- Be5ZnO6 (Cm): DFT (LDA) lattice constant a 10.16 Å, lattice constant b 2.729 Å, lattice constant c 6.620 Å, density 3.874 g/cm³, mean distance to the nearest neighbour 1.647 Å, β of the conventional cell 105.4 °
- trigonal In<sub>3</sub>GaSe<sub>3</sub>S (P3m1), +3% biaxial strain in the (0001) plane: PBE+D3(BJ) lattice constant a 4.036 Å, lattice constant c 16.05 Å, density 5.011 g/cm³, mean distance to the nearest neighbour 2.611 Å, shortest distance from S to its first shell of neighbours 2.568 Å, longest distance from S to its first shell of neighbours 2.568 Å
- CdZn4S5 (P3m1), +1% biaxial strain in the (0001) plane: DFT (r2SCAN) lattice constant a 3.901 Å, lattice constant c 31.78 Å, density 4.237 g/cm³, mean distance to the nearest neighbour 2.354 Å, shortest distance from S to its first shell of neighbours 2.328 Å, longest distance from S to its first shell of neighbours 2.537 Å
- rhombohedral LaYGa<sub>2</sub>O<sub>6</sub> (R32), -1% uniaxial strain along [0001]: DFT (PBEsol) lattice constant a 5.490 Å, lattice constant c 12.96 Å, density 6.821 g/cm³, mean distance to the nearest neighbour 2.033 Å, shortest distance from La to its first shell of neighbours 2.355 Å, longest distance from La to its first shell of neighbours 2.355 Å
- rhombohedral B<sub>4</sub>N<sub>3</sub>P (R-3m): r2SCAN+D3(BJ) lattice constant a 5.148 Å, lattice constant c 23.19 Å, density 2.176 g/cm³, mean distance to the nearest neighbour 1.509 Å, shortest distance from B to its first shell of neighbours 1.455 Å, longest distance from B to its first shell of neighbours 1.484 Å
- GaN, -1.5% biaxial strain in the (0001) plane: DFT (PBEsol) lattice constant a 3.134 Å, lattice constant c 5.221 Å, density 6.263 g/cm³, mean distance to the nearest neighbour 1.927 Å, shortest distance from Ga to its first shell of neighbours 1.927 Å, longest distance from Ga to its first shell of neighbours 1.946 Å; vs experimental value: GaN (wurtzite, P63mc): a = 3.189, c = 5.186 Å (single crystal, 5e+19 carriers per cm³, 298 K, high-pressure grown platelets); unstrained GaN (P63mc): density = 6.087 g/cm³
- orthorhombic ordered Hf<sub>0.5</sub>Ti<sub>0.5</sub>Si (Pmc2<sub>1</sub>): DFT (PBE) lattice constant a 3.719 Å, lattice constant b 5.142 Å, lattice constant c 6.749 Å, density 7.270 g/cm³, mean distance to the nearest neighbour 2.538 Å, shortest distance from Ti to its first shell of neighbours 2.653 Å
- CoAg (P-6m2), -1% uniaxial strain along [11-20]: DFT (PBE) lattice constant a 2.712 Å, lattice constant c 4.606 Å, density 9.510 g/cm³, mean distance to the nearest neighbour 2.682 Å, shortest distance from Co to its first shell of neighbours 2.682 Å, longest distance from Co to its first shell of neighbours 2.784 Å
- CdS (P63mc): DFT (PBE) lattice constant a 4.192 Å, lattice constant c 34.20 Å, density 4.609 g/cm³, mean distance to the nearest neighbour 2.566 Å, shortest distance from S to its first shell of neighbours 2.565 Å, longest distance from S to its first shell of neighbours 2.567 Å; vs experimental value: CdS (hexagonal, P63mc): density = 4.82 g/cm³ (298 K)
- Ag2NiSn (Pmmn), at 20 GPa: DFT (PBEsol) lattice constant a 4.398 Å, lattice constant b 5.311 Å, lattice constant c 4.911 Å, density 11.38 g/cm³, mean distance to the nearest neighbour 2.629 Å, shortest distance from Ni to its first shell of neighbours 2.611 Å
- orthorhombic Ir<sub>7</sub>Pt (Cmmm), +1.2% biaxial strain in the (010) plane: DFT (r2SCAN) lattice constant a 5.526 Å, lattice constant b 7.650 Å, lattice constant c 5.530 Å, density 21.88 g/cm³, mean distance to the nearest neighbour 2.730 Å, shortest distance from Pt to its first shell of neighbours 2.744 Å
- Ga4PAsSb2 (P1): DFT (PBE) lattice constant a 7.243 Å, lattice constant b 8.379 Å, lattice constant c 8.385 Å, density 5.024 g/cm³, mean distance to the nearest neighbour 2.492 Å, shortest distance from Ga to its first shell of neighbours 2.408 Å
- GeSb2SeTe3 (R3m), -1.2% uniaxial strain along [0001]: DFT (PBEsol) lattice constant a 4.197 Å, lattice constant c 37.96 Å, density 6.692 g/cm³, mean distance to the nearest neighbour 2.918 Å, shortest distance from Sb to its first shell of neighbours 2.841 Å, longest distance from Sb to its first shell of neighbours 3.106 Å
- cubic NaAg<sub>2</sub> (Fd-3m): DFT (PBE) lattice constant a 8.017 Å, density 6.154 g/cm³, mean distance to the nearest neighbour 2.998 Å; vs experimental value: a = 7.923 Å (diffraction)
- monoclinic VMoGe<sub>4</sub> (P2<sub>1</sub>/m), -2% uniaxial strain along [100]: DFT (PBEsol) lattice constant a 6.178 Å, lattice constant b 3.424 Å, lattice constant c 8.559 Å, density 8.024 g/cm³, mean distance to the nearest neighbour 2.552 Å, shortest distance from V to its first shell of neighbours 2.516 Å
- AlSb: DFT (PBE) lattice constant a 6.224 Å, density 4.098 g/cm³, mean distance to the nearest neighbour 2.695 Å, shortest distance from Sb to its first shell of neighbours 2.695 Å, longest distance from Sb to its first shell of neighbours 2.695 Å; vs experimental value: a = 6.13 Å (single crystal, 300 K), density = 4.26 g/cm³ (300 K)
- Zn2SSe (P3m1), +4.5% biaxial strain in the (0001) plane: DFT (PBEsol) lattice constant a 4.061 Å, lattice constant c 18.57 Å, density 4.543 g/cm³, mean distance to the nearest neighbour 2.386 Å, shortest distance from S to its first shell of neighbours 2.328 Å, longest distance from S to its first shell of neighbours 2.432 Å
- monoclinic HfNb<sub>2</sub>TiO<sub>8</sub> (Pm), at 4 GPa: DFT (r2SCAN) lattice constant a 4.773 Å, lattice constant b 3.025 Å, lattice constant c 9.526 Å, density 6.523 g/cm³, mean distance to the nearest neighbour 1.984 Å, shortest distance from O to its first shell of neighbours 1.938 Å
- orthorhombic Au<sub>3</sub>Cu<sub>3</sub>Sn<sub>2</sub> (Amm2), +3% uniaxial strain along [100]: DFT (PBEsol) lattice constant a 4.469 Å, lattice constant b 6.020 Å, lattice constant c 9.835 Å, density 12.79 g/cm³, mean distance to the nearest neighbour 2.669 Å, shortest distance from Sn to its first shell of neighbours 2.723 Å
- tetragonal AlCu (P4/mmm), +1% biaxial strain in the (110) plane: DFT (PBE) lattice constant a 2.868 Å, lattice constant c 3.321 Å, density 5.503 g/cm³, mean distance to the nearest neighbour 2.609 Å, shortest distance from Cu to its first shell of neighbours 2.609 Å, longest distance from Cu to its first shell of neighbours 2.868 Å; vs experimental value: unstrained AlCu (η, C2/m): density = 5.31 g/cm³
- KLaTi2O6 (Fm-3m): DFT (r2SCAN) lattice constant a 7.803 Å, density 5.170 g/cm³, mean distance to the nearest neighbour 2.112 Å
- orthorhombic Ga<sub>2</sub>B<sub>2</sub>N<sub>3</sub>As (Pmm2), at 1 GPa: rVV10 lattice constant a 3.096 Å, lattice constant b 6.818 Å, lattice constant c 5.422 Å, density 4.034 g/cm³, mean distance to the nearest neighbour 1.725 Å, shortest distance from B to its first shell of neighbours 1.482 Å
- rhombohedral AlBAsSb (R3m), -0.75% biaxial strain in the (0001) plane: DFT (r2SCAN) lattice constant a 3.841 Å, lattice constant c 19.74 Å, density 4.630 g/cm³, mean distance to the nearest neighbour 2.328 Å, shortest distance from B to its first shell of neighbours 2.279 Å, longest distance from B to its first shell of neighbours 2.303 Å
- orthorhombic CuInAsCl (I2<sub>1</sub>2<sub>1</sub>2<sub>1</sub>), +1% biaxial strain in the (100) plane: DFT (PBEsol) lattice constant a 5.768 Å, lattice constant b 6.158 Å, lattice constant c 10.93 Å, density 4.939 g/cm³, mean distance to the nearest neighbour 2.413 Å, shortest distance from Cu to its first shell of neighbours 2.329 Å